compound & space group & system & method & result & measured \\
\hline
Zr$_3$Si$_3$N$_8$ & Pm & - & PBE & density 4.034 g cm⁻³; mean nearest-neighbour (NN) spacing 1.833 Å; a 8.208 Å; b-axis lattice constant 3.176 Å; cell length c 8.315 Å; lattice angle β of the conventional cell 116.8 ° & - \\
Al$_6$O & R$\bar{3}$m & - & r²SCAN & density 1.967 g cm⁻³; mean nearest-neighbour (NN) spacing 2.121 Å; a 7.367 Å; cell length c 19.17 Å; average first-shell bond length around the Al site 2.539 Å & - \\
WPtS$_2$Se$_2$ & P$\bar{3}$m1 & - & PBE+D3(BJ) & density 8.761 g cm⁻³; mean nearest-neighbour (NN) spacing 2.469 Å; a 3.457 Å; cell length c 11.01 Å; mean bond length between the W site and its 6 nearest neighbours 2.564 Å & - \\
WReO$_6$ & P4/mmm & - & PBE & density 6.975 g cm⁻³; mean nearest-neighbour (NN) spacing 1.897 Å; a 5.395 Å; cell length c 3.812 Å; mean bond length between the Re site and its 5 nearest neighbours 1.895 Å & - \\
TaNbO5 & P21/m & - & PBEsol & density 6.071 g cm⁻³; mean nearest-neighbour (NN) spacing 1.880 Å; a 3.909 Å; b-axis lattice constant 3.829 Å; cell length c 12.93 Å; lattice angle β of the conventional cell 90.52 ° & - \\
Cs$_2$AgSbF$_6$ & Fm$\bar{3}$m & - & PBEsol & density 5.186 g cm⁻³; mean nearest-neighbour (NN) spacing 2.428 Å; a 9.208 Å; mean bond length between the F site and its 2 nearest neighbours 2.302 Å & - \\
YNi$_2$Ge$_2$ & I4/mmm & - & PBEsol & density 7.475 g cm⁻³; mean nearest-neighbour (NN) spacing 2.481 Å; a 4.016 Å; cell length c 9.686 Å; mean bond length between the Ge site and its 5 nearest neighbours 2.360 Å & a = 4.042, c = 9.776 Å (ThCr2Si2 type) \\
cubic perovskite RbMgF$_3$ & Pm$\bar{3}$m & - & r²SCAN & density 4.138 g cm⁻³; mean nearest-neighbour (NN) spacing 2.198 Å; a 4.060 Å; mean bond length between the Mg site and its 6 nearest neighbours 2.030 Å & - \\
Cd$_6$STe$_5$ & Cm & - & PBE & density 5.405 g cm⁻³; mean nearest-neighbour (NN) spacing 2.766 Å; a 17.03 Å; b-axis lattice constant 4.598 Å; cell length c 10.96 Å; lattice angle β of the conventional cell 105.6 ° & - \\
MgAgZnSn & F$\bar{4}$3m & - & PBEsol & density 6.834 g cm⁻³; mean nearest-neighbour (NN) spacing 2.922 Å; a 6.749 Å; mean bond length between the Zn site and its 8 nearest neighbours 2.922 Å & - \\
Pd$_4$Pt$_2$Si$_3$ & Amm2 & - & PBEsol & density 11.79 g cm⁻³; mean nearest-neighbour (NN) spacing 2.441 Å; a 3.548 Å; b-axis lattice constant 11.16 Å; cell length c 6.404 Å; mean bond length between the Pt site and its 4 nearest neighbours 2.423 Å & - \\
MnCoP & P$\bar{6}$2m & - & PBE & density 7.101 g cm⁻³; mean nearest-neighbour (NN) spacing 2.275 Å; a 5.843 Å; cell length c 3.437 Å; mean bond length between the Co site and its 4 nearest neighbours 2.243 Å & - \\
Tl$_2$SnPbI$_6$ & P4/mmm & - & PBEsol & density 5.405 g cm⁻³; mean nearest-neighbour (NN) spacing 3.300 Å; a 8.649 Å; cell length c 6.144 Å; mean bond length between the Tl site and its 12 nearest neighbours 4.331 Å & - \\
TaBSi$_2$ & P3m1 & - & r²SCAN & density 7.496 g cm⁻³; mean nearest-neighbour (NN) spacing 2.279 Å; a 3.476 Å; cell length c 5.249 Å; average first-shell bond length around the Si site 2.250 Å & - \\
PtIn2 & Fm-3m & +1% biaxial strain in the (001) plane & PBEsol & density 10.81 g cm⁻³; mean nearest-neighbour (NN) spacing 2.768 Å; shortest Pt–neighbor distance in the first coordination shell 2.768 Å; longest Pt–neighbour distance in the first coordination sphere 2.768 Å; out-of-plane strain normal to (001) -1.172 % & unstrained PtIn2 (damiaoite, Fm-3m): density 10.94 g/cm³ \\
HfZrO4 & Pmn21 & - & PBE & density 7.125 g cm⁻³; mean nearest-neighbour (NN) spacing 2.107 Å; a 3.251 Å; b-axis lattice constant 9.785 Å; cell length c 4.890 Å; mean bond length between the Zr site and its 6 nearest neighbours 2.115 Å & - \\
SiSe$_2$ & P6$_3$/mmc & - & rev-vdW-DF2 & density 5.039 g cm⁻³; mean nearest-neighbour (NN) spacing 2.576 Å; a 3.512 Å; cell length c 11.48 Å; shortest interatomic distance involving Si 2.576 Å & SiSe2 (Ibam): density 3.65 g/cm³ \\
Li2Br3 & R-3c & - & PBEsol & density 3.747 g cm⁻³; mean nearest-neighbour (NN) spacing 2.594 Å; a 6.855 Å; cell length c 16.57 Å; mean bond length between the Br site and its 4 nearest neighbours 2.665 Å & - \\
ordered Sn$_{0.125}$Si$_{0.375}$Ge$_{0.5}$ & Cm & Cm site ordering, fraction of unlike pairs = 42% & PBE & density 4.300 g cm⁻³; mean nearest-neighbour (NN) spacing 2.452 Å; a 26.68 Å; b-axis lattice constant 4.065 Å; cell length c 7.056 Å; lattice angle β of the conventional cell 95.16 ° & - \\
CrMoN$_2$ & P3m1 & P3m1 site ordering, fraction of unlike pairs = 19% & PBE & density 8.003 g cm⁻³; mean nearest-neighbour (NN) spacing 2.078 Å; a 2.782 Å; cell length c 21.80 Å & - \\
L11 NiCu & - & - & PBEsol & density 9.448 g cm⁻³; mean nearest-neighbour (NN) spacing 2.470 Å; a 2.470 Å; cell length c 12.20 Å; mean bond length between the Cu site and its 12 nearest neighbours 2.477 Å & - \\
TaW$_4$ & Fmmm & - & PBEsol & density 18.97 g cm⁻³; mean nearest-neighbour (NN) spacing 2.728 Å; a 3.174 Å; b-axis lattice constant 4.500 Å; cell length c 22.46 Å; mean bond length between the Ta site and its 8 nearest neighbours 2.772 Å & - \\
ordered GeS$_{0.5}$Te$_{0.5}$ & P4/mmm & - & PBEsol & density 5.579 g cm⁻³; mean nearest-neighbour (NN) spacing 2.831 Å; a 4.003 Å; cell length c 5.662 Å; mean bond length between the Ge site and its 6 nearest neighbours 2.831 Å & - \\
D022 TaAl3 & I4/mmm & - & PBE & density 6.819 g cm⁻³; mean nearest-neighbour (NN) spacing 2.728 Å; a 3.859 Å; cell length c 8.567 Å; mean bond length between the Ta site and its 12 nearest neighbours 2.831 Å & density 6.92 g/cm³ (X-ray density), a = 3.84 Å (tI8) \\
TiMo & Cmmm & - & PBE & density 7.494 g cm⁻³; mean nearest-neighbour (NN) spacing 2.674 Å; a 3.175 Å; b-axis lattice constant 4.665 Å; cell length c 4.303 Å; mean bond length between the Ti site and its 8 nearest neighbours 2.748 Å & - \\
BiSbS3 & Cm & - & PBE+D3(BJ) & density 5.859 g cm⁻³; mean nearest-neighbour (NN) spacing 2.579 Å; a 14.30 Å; b-axis lattice constant 3.845 Å; cell length c 8.826 Å; lattice angle β of the conventional cell 94.16 ° & - \\
YInN$_2$ & Pmmn & - & PBEsol & density 7.180 g cm⁻³; mean nearest-neighbour (NN) spacing 2.345 Å & - \\
MgAgZnGe & F-43m & - & PBEsol & density 6.476 g cm⁻³; mean nearest-neighbour (NN) spacing 2.823 Å; a 6.520 Å; mean bond length between the Ge site and its 8 nearest neighbours 2.823 Å & - \\
TaHfSi2 & R-3m & - & PBEsol & density 9.851 g cm⁻³; mean nearest-neighbour (NN) spacing 2.579 Å; a 3.658 Å; cell length c 18.14 Å; mean bond length between the Hf site and its 6 nearest neighbours 2.635 Å & - \\
t-ZrO$_2$ & - & - & PBE & density 5.960 g cm⁻³; mean nearest-neighbour (NN) spacing 2.072 Å; a 3.611 Å; cell length c 5.266 Å; shortest interatomic distance involving Zr 2.072 Å & density 6.09 g/cm³ (tetragonal, ceramic, Y2O3-stabilised), a = 3.599, c = 5.159 Å (powder X-ray diffraction) \\
La2RuAlO6 & R-3 & - & PBE & density 7.000 g cm⁻³; mean nearest-neighbour (NN) spacing 2.031 Å; a 5.593 Å; cell length c 13.19 Å; mean bond length between the Al site and its 6 nearest neighbours 1.915 Å & - \\
Mg$_7$SeTe$_6$ & R$\bar{3}$m & - & PBE & density 4.668 g cm⁻³; mean nearest-neighbour (NN) spacing 2.946 Å; a 4.178 Å; cell length c 71.63 Å; mean bond length between the Mg site and its 6 nearest neighbours 2.955 Å & - \\